Calculated properties

Formula; Space group; Theory; Average DOS within approximately ±0.2 eV of the Fermi level [states/eV per atom]; Free-carrier plasma energy averaged over all directions [eV]; Unscreened plasma energy in the basal plane [eV]; Intraband plasma energy for polarisation parallel to the c axis [eV]; Orientation-averaged ρλ product [10⁻¹⁶ Ω m²]; Basal-plane resistivity scaling figure of merit (ρ0λ) [10⁻¹⁶ Ω m²]; experiment
hcp Ru; #194; DFT-PBEsol; 0.795; 8.916; 8.567; 9.576; 4.566; 5.103; Ru (P63/mmc): product of resistivity and mean free path = 5.06 10⁻¹⁶ Ω m² (film, by Fuchs' model, Fuchs-Sondheimer fit of resistivity against thickness)